{"formula": "CaZn2P2", "sg": "P-3m1, #164", "case": "using the r²SCAN-relaxed structure", "xc": "mBJ", "calculated least direct gap [eV]": 1.93}
{"formula": "rocksalt ytterbium(II) selenide", "sg": "Fm-3m, #225", "xc": "revPBE+D3", "bulk modulus [GPa]": 57, "expt.": "bulk modulus = 61 GPa (powder, high-pressure X-ray diffraction)"}